Computed values

As measured, LiCl (Fm-3m) has a volume of 17.00 Å³/atom (diffraction). LiCl in P63mc was studied in DFT-r2SCAN (remark: doubtful), where its cell volume per atom equals 20 Å³ per atom.
Within DFT (LDA), the yttrium lead tin oxide Y2PbSnO6 in R-3 is found to have a cell volume per atom of 15 Å³ per atom.
Within PBE0, V3GeTe5Se in Fmm2 (strained +4.5% in shear between [010] and [001]) is found to have a calculated energy gap of 1.3 eV.
Measurements on CdTiO3 (Pm-3m) find a volume of 10.55 Å³/atom (diffraction). Within DFT-PBEsol, cubic perovskite cadmium titanate in Pm-3m is found to have a cell volume per atom of 11 Å³ per atom.
Within PET-OMat-S (machine-learned potential), GaAlPSb in Pmm2 is found to have a lowest Γ-point phonon frequency excluding acoustic modes (imaginary reported as negative) of 75.22 cm-1.
1T-hafnium diselenide in P-3m1 was studied in DFT (LDA), where its lowest Γ-point phonon frequency excluding acoustic modes (imaginary reported as negative) equals 103.2 cm-1.
Ag5FCl4 in I4/mmm was studied in PET-OMAD-S (machine-learned potential), where its cell volume per atom equals 20 Å³ per atom.
Within DFT-PBEsol, TaRu in P4/mmm is found to have a lowest Γ-point phonon frequency excluding acoustic modes (imaginary reported as negative) of 140.1 cm-1.
intermetallic Co2AgPd in P-6m2 was studied in MACE-MPA-0 (machine-learned potential), where its cell volume per atom equals 14 Å³ per atom.
Within BLYP, CoNi3GeSi3 in Pm is found to have a density of states N(E) averaged over approximately E_F ± 0.2 eV of 0.341 states/eV per atom.
CSiO4 in I41md (+2.4% uniaxial deformation along [110], cell otherwise fixed) was studied in PET-OMat-S (machine-learned potential), where its ΔE vs. the undeformed cell equals 3.252 meV/atom and its σ (uniaxial, tension positive) equals 4.346 GPa.
Within PBEsol+D3(BJ), the sodium silver selenide NaAgSe in Pmmm (at 15 GPa) is found to have a density of states N(E) averaged over approximately E_F ± 0.2 eV of 0.269 states/eV per atom.
Within DFT-PBEsol, a freestanding sheet of bismuth telluride (isotropic in-plane strain of +1%) is found to have an EA of 4.6 eV.
palladium silicide in P63/mmc (at 4.5 GPa) was studied in DFT-PBEsol, where its density of states N(E) averaged over approximately E_F ± 0.2 eV equals 0.444 states/eV per atom.
MnRhCd2 in Fm-3m (at 1.5 GPa) was studied in SevenNet-0 (machine-learned potential), where its cell volume per atom equals 17 Å³ per atom.
Experiment gives GaAs (phase not stated) an electron mass of 0.067 m_e (Γ minimum). WZ gallium arsenide was studied in GLLB-SC, where its CBM effective mass equals 0.05 m_0.